Compound & Space group & Case & experiment & Theory & Result \\
\hline
trigonal Ru₃Rh₄Co₇ & P3m1 & - & - & DFT-PBEsol & lattice constant a 2.617 Å; lattice constant c 28.55 Å \\
tetragonal ordered YSc₀.₅Al₀.₅N₂ & I-4 & Ga atom occupying an Al lattice site (Ga_Al), 1 out of 4 & - & DFT (r2SCAN) & lattice constant a 5.005 Å; lattice constant c 9.649 Å; mean distance from the doped site to its 4 nearest neighbours 2.000 Å; change in volume per atom 0.562 % \\
cubic antiperovskite Ca₃GeO & - & Cl atom occupying a Ge lattice site (Cl_Ge), 1 out of 8 & - & DFT (r2SCAN) & lattice constant a 4.720 Å; mean distance from the doped site to its 12 nearest neighbours 3.455 Å; change in volume per atom 0.964 % \\
Ti12AgZn3 & P4/mmm & Ga substituting for Zn (site 1 of 2), 1 in 6 & - & DFT (r2SCAN) & lattice constant a 4.015 Å; lattice constant c 16.14 Å; mean distance from the doped site to its 12 nearest neighbours 2.829 Å; change in volume per atom 0.011 % \\
tetragonal holmium nickel borocarbide & I4/mmm & - & a = 3.518, c = 10.528 Å (295 K, neutron diffraction) & DFT-PBEsol & lattice constant a 3.486 Å; lattice constant c 10.34 Å; density 8.354 g/cm³; mean distance to the nearest neighbour 1.842 Å; shortest distance between two atoms 1.489 Å \\
rhombohedral ordered Mg₀.₅Cd₀.₅Se₀.₅Te₀.₅ & R3m & Hg atom occupying a Cd lattice site (Hg_Cd), 1 out of 16 & - & DFT (r2SCAN) & lattice constant a 4.430 Å; lattice constant c 21.76 Å; mean distance from the doped site to its 4 nearest neighbours 2.772 Å; change in volume per atom 0.041 % \\
orthorhombic In₃Ga₃As₅Sb & Pmm2 & - & - & DFT (r2SCAN) & lattice constant a 4.216 Å; lattice constant b 12.62 Å; lattice constant c 5.984 Å \\
trigonal ordered Ga₀.₅Al₀.₅N & P3m1 & Si atom occupying a N lattice site (Si_N) (site 7 of 8), with 12.5% silicon & - & DFT (r2SCAN) & lattice constant a 3.157 Å; lattice constant c 21.81 Å; mean distance from the doped site to its 4 nearest neighbours 2.422 Å; change in volume per atom 7.823 % \\
triclinic MgCd₂Hg₄Te₇ & P1 & - & - & DFT (r2SCAN) & lattice constant a 4.642 Å; lattice constant b 10.34 Å; lattice constant c 11.35 Å \\
ZrP2O7 & Pnnm & - & ZrP2O7 (cubic, Pa-3): density 3.135 g/cm³ & DFT (r2SCAN) & lattice constant a 6.796 Å; lattice constant b 8.483 Å; lattice constant c 5.443 Å; density 2.807 g/cm³; mean distance to the nearest neighbour 1.572 Å; shortest distance between two atoms 1.510 Å \\
tetragonal In₂Au₄SbBi & I4/mmm & - & - & DFT (r2SCAN) & lattice constant a 5.743 Å; lattice constant c 11.52 Å \\
tetragonal ordered Cd₀.₇₅Hg₀.₂₅Te & P-4m2 & Se atom occupying a Te lattice site (Se_Te) (next to 2 Cd and 2 Hg), with 12.5% selenium & - & DFT (r2SCAN) & lattice constant a 4.609 Å; lattice constant c 13.00 Å; mean distance from the doped site to its 4 nearest neighbours 2.705 Å; change in volume per atom -2.316 % \\
tetragonal MgNi₉Sb₂ & P4/mmm & - & - & DFT-PBEsol & lattice constant a 3.663 Å; lattice constant c 10.87 Å \\
trigonal HfPt₃Se₈ & P-3m1 & - & - & r2SCAN+D3(BJ) & lattice constant a 3.725 Å; lattice constant c 22.14 Å \\
monoclinic Ba₄Au₃ & C2/m & - & - & DFT (r2SCAN) & lattice constant a 17.23 Å; lattice constant b 4.778 Å; lattice constant c 8.173 Å; density 6.385 g/cm³; mean distance to the nearest neighbour 3.293 Å; β of the conventional cell 118.2 ° \\
triclinic Zr₄N₃ & P-1 & C atom occupying a N lattice site (C_N) (site 1 of 2), 1 out of 12 & - & DFT (r2SCAN) & lattice constant a 3.268 Å; lattice constant b 5.625 Å; lattice constant c 5.652 Å; mean distance from the doped site to its 6 nearest neighbours 2.299 Å; change in volume per atom 0.695 % \\
YRu2GeSi & - & (100) film, about 8 Å thick & - & DFT-PBEsol & lattice constant a 4.166 Å; lattice constant b 9.656 Å; mean distance to the nearest neighbour 2.490 Å; height between the outermost atoms 6.457 Å \\
SrMgH4 & Cmc21 & K substituting for Sr, 8.33% K & - & DFT (r2SCAN) & lattice constant a 3.974 Å; lattice constant b 13.47 Å; lattice constant c 5.560 Å; mean distance from the doped site to its 10 nearest neighbours 2.768 Å; change in volume per atom 0.053 % \\
orthorhombic Ga₂NAs & Pmc2₁ & - & - & DFT (r2SCAN) & lattice constant a 3.584 Å; lattice constant b 6.222 Å; lattice constant c 5.866 Å \\
Sr2InSn & P21/m & - & - & DFT (r2SCAN) & lattice constant a 6.637 Å; lattice constant b 4.676 Å; lattice constant c 9.645 Å; density 4.762 g/cm³; mean distance to the nearest neighbour 3.226 Å; β of the conventional cell 107.8 ° \\
cubic Y₆Al₂O & Fm-3m & - & - & DFT (r2SCAN) & lattice constant a 9.565 Å \\
InGa₂Te₃ & - & two-dimensional structure & - & DFT-PBEsol & lattice constant a 4.134 Å; lattice constant b 24.23 Å; height between the outermost atoms 5.550 Å \\
tetragonal scheelite BiVO4 & I41/a & Ag substituting for Bi, 1 in 4 & - & DFT (r2SCAN) & lattice constant a 5.057 Å; lattice constant c 12.15 Å; mean distance from the doped site to its 8 nearest neighbours 2.511 Å; change in volume per atom 1.555 % \\
L12 TiRh₃ & - & Bi atom occupying a Ti lattice site (Bi_Ti), with 11.1% bismuth & - & DFT (r2SCAN) & lattice constant a 3.842 Å; mean distance from the doped site to its 12 nearest neighbours 2.790 Å; change in volume per atom 1.660 % \\
hexagonal ordered Ge₀.₇₅Si₀.₂₅C & P-6m2 & - & - & r2SCAN+D3(BJ) & lattice constant a 3.179 Å; lattice constant c 13.82 Å \\
rhombohedral Hf₂Ta₃Nb₂C₇ & R-3m & - & - & DFT (r2SCAN) & lattice constant a 3.191 Å; lattice constant c 54.79 Å \\
tetragonal iron hemiboride & I4/mcm & - & a = 5.109 Å (tetragonal) & DFT-PBEsol & lattice constant a 4.984 Å; lattice constant c 4.157 Å \\
orthorhombic Zr₂AuB₂ & Cmmm & - & - & DFT (r2SCAN) & lattice constant a 3.136 Å; lattice constant b 13.41 Å; lattice constant c 3.398 Å \\
rhombohedral Ti₂Al₂Hf₂C₅ & R-3m & - & - & DFT (r2SCAN) & lattice constant a 3.339 Å; lattice constant c 41.43 Å \\
tetragonal HoCo₂Si₂ & I4/mmm & - & a = 3.887, c = 9.688 Å (polycrystal, neutron powder diffraction) & DFT-PBEsol & lattice constant a 3.828 Å; lattice constant c 9.647 Å; density 7.965 g/cm³; mean distance to the nearest neighbour 2.392 Å; shortest distance between two atoms 2.246 Å \\
beta-wolfram & - & substitutional In atom (In_W) (12-fold site), 1 out of 32 & - & DFT (r2SCAN) & lattice constant a 5.062 Å; mean distance from the doped site to its 12 nearest neighbours 2.869 Å; change in volume per atom 0.481 % \\
tetragonal Sr₂MgAg & P4/mmm & Sn atom occupying a Mg lattice site (Sn_Mg), 1 out of 8 & - & DFT (r2SCAN) & lattice constant a 3.972 Å; lattice constant c 8.305 Å; mean distance from the doped site to its 14 nearest neighbours 3.765 Å; change in volume per atom -0.840 % \\